Computed values

According to vdW-DF3-opt2, In2Al2SbAs3 (P-4m2) (-1.5% uniaxial deformation along [001]) has an E(ε) − E(0) of 0.968 meV per atom and a uniaxial stress (tension positive) of -0.713 GPa.

At the SevenNet-l3i5 (machine-learned potential) level, K2ZrF6 (P-31m) (remark: without LO-TO splitting) shows a top zone-centre optical mode of 552 cm⁻¹.

According to r2SCAN+rVV10, CaRuO4 (I41/a) ((001) plane strained biaxially by +0.5%) has a maximum atom-resolved spin moment of 0.904 Bohr magnetons, an E(ε) − E(0) of 0.364 meV per atom and an average in-plane stress (tensile positive) of 0.918 GPa.

At the DFT (LDA) level, Ba4PBr5 (Immm) shows a directional harmonic mean hole mass ⟨1/mh*⟩⁻¹ of 2.390 m₀.

According to DFT (r2SCAN), FrCsTiCl6 (F-43m) has a computed band gap of 2.58 eV.

At the PET-OMat-S (machine-learned potential) level, Al2In2NPAs2 (Amm2) shows a mixing energy relative to Al4NPAs2 and In4NPAs2 in the Amm2 structure of -15.47 meV per atom.

According to DFT (PBEsol), HfWB2 (Amm2) has an average volume per atom of 11.2 Å³/atom.

At the DFT (r2SCAN) level, SrScZn2Ga2 (P-3m1) shows a density of states within about 0.2 eV of the Fermi energy of 0.369 states/eV per atom, an isotropic shear modulus μ (Hill approximation) of 45.88 GPa, an E_Hill of 110.3 GPa, an elastic constant C11 of 157.6 GPa, an elastic constant C12 of 32.50 GPa and an elastic constant C13 of 26.44 GPa.

At the PET-MAD-S 1.6 (machine-learned potential) level, Y2PBi (P4/nmm) (remark: doubtful: the cell is unstable against strain in DFT) shows an elastic constant C11 of -1379 GPa, an elastic constant C12 of 1496 GPa, an elastic constant C13 of 25.03 GPa, an elastic constant C33 of 71.44 GPa and an elastic constant C44 of 6.64 GPa.

According to DFT (r2SCAN), MgCd3 (I4/mmm) (constrained to the MgAg3 lattice) has a density of states within about 0.2 eV of the Fermi energy of 0.304 states/eV per atom, a ⟨vF⟩ of 11.70 10⁵ m/s, a Drude plasma energy ħω_p averaged over directions of 9.011 eV, a ħω_p,ab of 9.065 eV, an ωp ∥ c of 8.900 eV and a direction-averaged resistivity scaling figure of merit (ρ0λ) of 8.713 10⁻¹⁶ Ω m².

At the DFT (PBEsol) level, RbCs2As (Fm-3m) shows a B0 of 13 GPa.

At the DFT (r2SCAN) level, BeZn4SeTe4 (Imm2) (+1.5% biaxial strain in the (001) plane, other dimensions held) shows an E(ε) − E(0) of 4.251 meV per atom and an average in-plane stress (tensile positive) of 1.678 GPa.

At the DFT (PBEsol) level, Na2BaSrP2 (P-4m2) shows a directional harmonic mean hole mass ⟨1/mh*⟩⁻¹ of 1.106 m₀, an isotropic shear modulus μ (Hill approximation) of 14.90 GPa, an E_Hill of 38.81 GPa, an elastic constant C11 of 52.87 GPa and an elastic constant C12 of 27.98 GPa.

According to HISS, In2GeS (I-42d) (remark: doubtful) has a directional harmonic mean hole mass ⟨1/mh*⟩⁻¹ of 0.242 m₀.

At the HISS+SOC level, Ga3P2Sb (Cm) shows a computed band gap of 0.87 eV. Measurements on Ga3P2Sb (alloy, F-43m) find a band gap of 1.65 eV (film).

According to DFT (r2SCAN), HgZn4Te5 (Imm2) has a formation energy per atom of -0.48 eV/atom.

According to DFT (PBEsol), Ba4SbICl4 (Cm) (ε = +1.5% along [010], all other strain components zero) has a minimum optical phonon frequency ω_min at the Γ point (imaginary modes negative) of 37.62 cm⁻¹, a direction-averaged optical dielectric constant of 4.310 and a static refractive index n(0) averaged over directions of 2.076.

According to hybrid DFT (HSE06), MnSn2 (P4/mmm) (remark: not the ground state) has a formation energy per atom of 0.12 eV/atom. As measured, MnSn2 (tetragonal, I4/mcm) has a formation enthalpy of -27.4 kJ/mol (298 K).

According to DFT (r2SCAN), AsCu3 (Pm-3m) (at 3 gigapascals) has an average volume per atom of 12.5 Å³/atom. Experimentally, AsCu3 (P-3c1) at ambient pressure has a volume of 13.48 Å³/atom (diffraction).

According to DFT (LDA), Ti2VSi3 (Amm2) ((100) plane strained biaxially by -1.6%) has a density of states within about 0.2 eV of the Fermi energy of 0.612 states/eV per atom.

According to DFT (PBEsol), FeIr3 (P4/mmm) has a density of states within about 0.4 eV of the Fermi energy of 1.087 states/eV per atom and a maximum atom-resolved spin moment of 2.296 Bohr magnetons.

According to DFT (r2SCAN), La4SnGe3 (Cm) has an average volume per atom of 28.4 Å³/atom.

According to DFT (r2SCAN), Ag2ZnGeS4 (Pc) has a directional harmonic mean hole mass ⟨1/mh*⟩⁻¹ of 0.524 m₀.

At the hybrid DFT (HSE06) level, MgCd3Ge8 (R-3m) shows an average volume per atom of 22.3 Å³/atom.